DFT results

Nb2NiRuSn2 (I-42d) by r²SCAN → piezoelectric stress coefficient e33 maximized over crystal orientation 1.31 C m⁻², highest longitudinal piezoelectric charge constant d 9.3 pC/N, largest shear piezoelectric strain coefficient 16.5 pC/N, magnitude of the hydrostatic piezoelectric strain constant 0.0 pC/N, maximum g33 over all directions 28.1 mV m/N, maximum thickness-mode electromechanical coupling coefficient k_t² 2.1 %
Ag2InF5 (silver indium fluoride) (Cmcm) by r²SCAN + spin-orbit coupling (remark: The undoped crystal's own electrons and holes change the coefficient by 10 μV/K or more up to 10¹⁸ per cm³ at 900 K, and the second set's often at heavier doping and lower temperature too. Those values hang on the gap, and on giving electrons and holes the same relaxation time. r2SCAN usually makes a gap too narrow. HSE06 gives these bands a gap of 2.94 eV; The holes are so heavy that they may hop rather than move in bands, which the calculation assumes) → undoped thermopower at 900 K with ∇T along a -836 uV/K, Sb (undoped, 900 K) -874 uV/K, intrinsic Scc(900 K) -628 uV/K
La3Ga5SiO14 (P3) by r²SCAN (remark: signs depend on the cell's orientation) → piezoelectric charge constant (d11) -3.4 pC/N, piezoelectric charge constant (d14) 4.1 pC/N, piezoelectric charge constant (d15) 9.5 pC/N, piezoelectric charge constant (d22) 11.0 pC/N, piezoelectric charge constant (d31) 16.6 pC/N, piezoelectric charge constant (d33) 7.4 pC/N
EuCO3 (Pnma) by r²SCAN → one-dimensional r.m.s. amplitude of vibration of europium atoms at 0 K 0.036 angstrom, one-dimensional r.m.s. amplitude of vibration of carbon atoms at 0 K 0.052 angstrom, one-dimensional r.m.s. amplitude of vibration of oxygen atoms at 0 K 0.064 angstrom
rhombohedral KNbO3 by r²SCAN (remark: without LO-TO splitting) → highest phonon wavenumber at q = 0 (without LO–TO splitting) 591 cm⁻¹ [measured: highest zone-centre phonon 600 cm⁻¹ (A1(TO) frequency)]
A15 Nb3Ir, Ir 4f7/2 XPS peak by HSE → binding energy relative to the Fermi level 59.98 eV
Ca2TiO4 (Pnma), at 300 K by r²SCAN → phonon frequency below which 50% of the heat is carried for a grain size of 100 nm 91 cm⁻¹, phonon frequency below which 90% of the heat is carried for a grain size of 100 nm 199 cm⁻¹
SrTeS3 (Pna2_1), at 300 K by r²SCAN+rVV10 → phonon frequency below which 50% of the heat is carried for a grain size of 100 nm 35 cm⁻¹, phonon frequency below which 90% of the heat is carried for a grain size of 100 nm 232 cm⁻¹
intermetallic Mn3Sn2 (Pnma) by GGA-PBEsol → spin-resolved plasma frequency (majority channel) 1.4 eV, N(EF) for majority spin 0.30 per eV per atom, EPC constant λ (majority spin) 0.28, transport e-ph coupling strength of majority-spin electrons 0.27, ħω_p (minority spin) 1.2 eV, N(EF) for minority spin 0.45 per eV per atom
Cs2LiAsO4 (Cmc2_1) by r²SCAN → elastic stiffness C11 83.7 GPa, elastic stiffness C12 19.4 GPa, elastic stiffness C13 15.6 GPa, elastic stiffness C22 46.1 GPa, elastic stiffness C23 21.8 GPa, elastic stiffness C33 64.9 GPa
B1 YAs by r²SCAN → mean on-site force constant Φii of Y 117 N/m, mean on-site force constant Φii of As 120 N/m
AuInSe2 (gold indium selenide) (I-42m) by r²SCAN+rVV10 and r²SCAN → elastic stiffness C11 41.3 GPa, elastic stiffness C12 38.2 GPa, elastic stiffness C13 11.8 GPa, elastic stiffness C33 39.5 GPa, elastic stiffness C44 3.2 GPa, elastic stiffness C66 41.8 GPa
joegoldsteinite (MnCr2S4) by r²SCAN → one-dimensional r.m.s. amplitude of vibration of manganese atoms at 298 K 0.089 angstrom, one-dimensional r.m.s. amplitude of vibration of chromium atoms at 298 K 0.076 angstrom, one-dimensional r.m.s. amplitude of vibration of sulfur atoms at 298 K 0.082 angstrom
Li10PbSi2O10 (C2/m) by r²SCAN → specific heat at constant volume at 298 K 0.810 J/(g K)
Ag2GeTeS2 (Imm2), electrons by r²SCAN + spin-orbit coupling (remark: The undoped crystal's own electrons and holes change the coefficient by 10 μV/K or more up to 10¹⁸ per cm³ at 600 K and up to 10¹⁹ at 900 K, and the second set's often at heavier doping and lower temperature too. Those values hang on the gap, and on giving electrons and holes the same relaxation time. r2SCAN usually makes a gap too narrow. HSE06 gives these bands a gap of 0.97 eV) → Seebeck coefficient at 600 K and a carrier concentration of 1e+18 cm⁻³ -385 uV/K, Seebeck coefficient at 600 K and a carrier concentration of 1e+19 cm⁻³ -274 uV/K, Seebeck coefficient at 600 K and a carrier concentration of 1e+20 cm⁻³ -167 uV/K, Seebeck coefficient at 600 K and a carrier concentration of 1e+21 cm⁻³ -48 uV/K
AlCrSbO6 (P4_2nm), at 600 K by r²SCAN+U → a-axis lattice thermal conductivity 8.1 W/m-K, lattice thermal conductivity along [010] 8.1 W/m-K, lattice thermal conductivity along the c axis 8.4 W/m-K